Pd2Fe3 [I4/mmm]; SevenNet-0 (machine-learned potential) (remark: without LO-TO splitting); highest phonon wavenumber at q = 0 (without LO–TO splitting) 351 cm⁻¹
wurtzite SiGe [P63mc]; r²SCAN (remark: without LO-TO splitting); highest phonon wavenumber at q = 0 (without LO–TO splitting) 413 cm⁻¹ [observed: Si0.5Ge0.5 (diamond-type random alloy, Fd-3m): highest zone-centre phonon 490 cm⁻¹ (film, 300 K, Raman scattering)]
HgTe [P3221], +2.25% biaxial strain in the (0001) plane; GGA-PBEsol (remark: without LO-TO splitting); highest phonon wavenumber at q = 0 (without LO–TO splitting) 167 cm⁻¹ [observed: HgTe (zinc blende, F-43m): highest zone-centre phonon 116 cm⁻¹ (film, 1.5 K, resonant Raman scattering)]
indium mononitride; r2SCAN+D3(BJ) (remark: without LO-TO splitting); highest phonon wavenumber at q = 0 (without LO–TO splitting) 580 cm⁻¹ [observed: InN (F-43m): highest zone-centre phonon 457 cm⁻¹ (film, Raman scattering)]
ordered Zn0.5Cd0.5O [P4/mmm, no. 123], biaxial ε∥ = +1.2%, (100) plane; MACE-MPA-0 (machine-learned potential) (remark: without LO-TO splitting); highest phonon wavenumber at q = 0 (without LO–TO splitting) 428 cm⁻¹
NaSr2SiI [P4mm], +1% uniaxial strain along [001]; PET-OMat-S (machine-learned potential) (remark: without LO-TO splitting); highest phonon wavenumber at q = 0 (without LO–TO splitting) 239 cm⁻¹
LaAu [Cmcm], at 0.5 GPa; GGA-PBEsol (remark: without LO-TO splitting); highest phonon wavenumber at q = 0 (without LO–TO splitting) 124 cm⁻¹
ordered In0.5Ga0.5N [P3m1, no. 156], biaxial ε∥ = +0.75%, (0001) plane; LDA (remark: without LO-TO splitting); highest phonon wavenumber at q = 0 (without LO–TO splitting) 659 cm⁻¹